Task: estimate the CHGNet 0.3.0 (machine-learned potential) result for Ba3SrNi2P2O12 (space group No. 115).
Answer: C44 83.39 GPa, VRH Poisson's ratio 0.326, v_L (polycrystal) 6.265 km s⁻¹, isotropic aggregate V_S 3.182 km s⁻¹ and Debye temperature Θ_D from the average sound velocity 463.8 K

Task: estimate the SevenNet-l3i5 (machine-learned potential) result for Na2SrMnP2O8 (space group P-3m1).
Answer: C44 21.37 GPa, VRH Poisson's ratio 0.367, v_L (polycrystal) 5.469 km s⁻¹, isotropic aggregate V_S 2.507 km s⁻¹ and Debye temperature Θ_D from the average sound velocity 361.0 K

Q: What does PET-OMat-S (machine-learned potential) give for YAgSi (space group No. 194)?
A: The C44 is 52.44 GPa, the VRH Poisson's ratio is 0.256, the v_L (polycrystal) is 5.028 km s⁻¹, the isotropic aggregate V_S is 2.880 km s⁻¹ and the Debye temperature Θ_D from the average sound velocity is 346.7 K.

Q: What does PET-MAD-S 1.6 (machine-learned potential) give for RaSr2Hg6As6 (space group No. 162)?
A: The C44 is 10.10 GPa, the VRH Poisson's ratio is 0.332, the v_L (polycrystal) is 2.879 km s⁻¹, the isotropic aggregate V_S is 1.445 km s⁻¹ and the Debye temperature Θ_D from the average sound velocity is 159.6 K.

Q: What does MACE-MPA-0+D3(BJ) (machine-learned potential) give for Ba2Y2Sn2O (space group I4/mmm)?
A: The C44 is 19.40 GPa, the VRH Poisson's ratio is 0.239, the v_L (polycrystal) is 3.747 km s⁻¹, the isotropic aggregate V_S is 2.194 km s⁻¹ and the Debye temperature Θ_D from the average sound velocity is 234.6 K.

Q: What does MACE-MPA-0 (machine-learned potential) give for LaLuP2 (space group No. 166)?
A: The C44 is 67.06 GPa, the VRH Poisson's ratio is 0.228, the v_L (polycrystal) is 4.934 km s⁻¹, the isotropic aggregate V_S is 2.929 km s⁻¹ and the Debye temperature Θ_D from the average sound velocity is 334.1 K.

Q: What does PET-OMat-S (machine-learned potential) give for SbAlF6 (space group No. 148)?
A: The C44 is 35.84 GPa, the VRH Poisson's ratio is 0.057, the v_L (polycrystal) is 3.679 km s⁻¹, the isotropic aggregate V_S is 2.521 km s⁻¹ and the Debye temperature Θ_D from the average sound velocity is 331.3 K.

Q: What does MACE-MPA-0 (machine-learned potential) give for FeIr2Al3 (space group P4/mmm)?
A: The C44 is 133.3 GPa, the VRH Poisson's ratio is 0.270, the v_L (polycrystal) is 5.982 km s⁻¹, the isotropic aggregate V_S is 3.358 km s⁻¹ and the Debye temperature Θ_D from the average sound velocity is 473.6 K.

Task: estimate the EAM (force field) result for Co3NiCu2 (space group P4mm).
Answer: C44 93.71 GPa, VRH Poisson's ratio 0.315, v_L (polycrystal) 5.123 km s⁻¹, isotropic aggregate V_S 2.662 km s⁻¹ and Debye temperature Θ_D from the average sound velocity 394.7 K

Q: What does CHGNet 0.3.0 (machine-learned potential) give for D022 TiAl3 (space group I4/mmm)?
A: The C44 is 29.73 GPa, the VRH Poisson's ratio is 0.375, the v_L (polycrystal) is 5.869 km s⁻¹, the isotropic aggregate V_S is 2.624 km s⁻¹ and the Debye temperature Θ_D from the average sound velocity is 350.0 K.
In the lab, it shows a C44 of 92 GPa (tetragonal, single crystal), a Poisson's ratio of 0.16 (single crystal) and a Debye temperature of 681 K (single crystal, 295 K, from elastic constants, ultrasonic velocities).

Q: What does SOGGA give for RbBrF2 (space group No. 166)?
A: The C44 is -1.12 GPa.

Task: estimate the PET-MAD-S 1.6+D3(BJ) (machine-learned potential) result for Na2TiF6 (space group P-31m) (on the lattice of Ag2TiF6).
Answer: C44 17.11 GPa, VRH Poisson's ratio 0.223, v_L (polycrystal) 4.070 km s⁻¹, isotropic aggregate V_S 2.431 km s⁻¹ and Debye temperature Θ_D from the average sound velocity 330.9 K